First-principles data

According to PBE, the (100) surface of InAlO3 (C2/m) (12.6 Å film) has an E_vac − E_VBM of 6.65 eV.
At the PBEsol level, substitutional As in hexagonal diamond elemental tin (P63/mmc) (on 1 of 36 sublattice sites) shows an average DOS within approximately ±0.4 eV of the Fermi level of 0.212 states/eV per atom.
According to PBEsol, a (010) slab of NiSi (nickel monosilicide) (Pmmn) (13.1 Å slab) has a surface energy per unit area of 1.92 J m-2.
According to PBEsol, ε-diindium trisulfide has a ρ of 4.926 g cm⁻³, a mean distance to the closest neighbouring atom of 2.558 angstrom, a lattice constant a of 6.574 angstrom, a unit cell dimension c of 17.61 angstrom and an average nearest-neighbor distance around In (CN = 6) of 2.626 angstrom. When it is measured, a = 6.561, c = 17.57 Å (diffraction). When In2S3 (β, I41/amd) is measured, the density is 4.613 g/cm³ (single crystal).
At the MACE-MPA-0+D3(BJ) (machine-learned potential) level, Sc2In2Al3N7 (R3m) shows an E_form of -1.07 eV per atom.
At the PBEsol level, a neutral C vacancy defect (site 1 of 3) in Ti3MoSi2C6 (C2) (36 atoms per supercell, pure elements as reference) shows a defect formation energy of 1.03 eV.
According to r2SCAN, δ-titanium(III) nitride has an average DOS within approximately ±0.2 eV of the Fermi level of 0.385 states/eV per atom and a mean Fermi velocity ⟨v_F⟩ of 7.632 10⁵ m/s.
According to SevenNet-0 (machine-learned potential), a (11-20) slab of delafossite PdCoO2 (8.4 Å slab) has a surface energy per unit area of 0.64 J m-2.
According to r2SCAN, a (100) slab of Nb3MoCN2 (I4mm) (10.9 Å slab) has a theoretical E_gap of 0.00 eV.
At the r2SCAN level, a neutral C vacancy defect in Ti4Cr2CN (P-3m1) (32 atoms per supercell, pure elements as reference) (remark: doubtful: it includes the strain energy of another functional's geometry) shows a defect formation energy of 2.17 eV.
According to PBEsol, LaCuCoGe2 (I-4m2) has a volume of 17.2 Å³/atom.
According to PET-OMat-S+D3(BJ) (machine-learned potential), the neutral Te self-interstitial in InGa3Te4 (P3m1) (32 atoms per supercell, pure elements as reference) has a defect formation energy of 1.25 eV.
According to LDA, CaSnF2I2 (P4mm) has a volume of 23.1 Å³/atom.
According to RPBE, a (100) slab of ZrGa2-type TiAl2 (5.9 Å slab) has an average DOS within approximately ±0.2 eV of the Fermi level of 0.683 states/eV per atom.
At the PBE level, a neutral Ga vacancy defect (6-fold site) in GaAlO3 (Cm) (30-atom host supercell) shows an average outward movement of the atoms coordinating the defect site of 0.194 angstrom and a largest host-atom relaxation distance of 0.391 angstrom.
At the HSE06@PBE level, the (010) surface of Ga3P2As (Imm2) (11.8 Å film) shows a CBM depth below vacuum of 3.88 eV.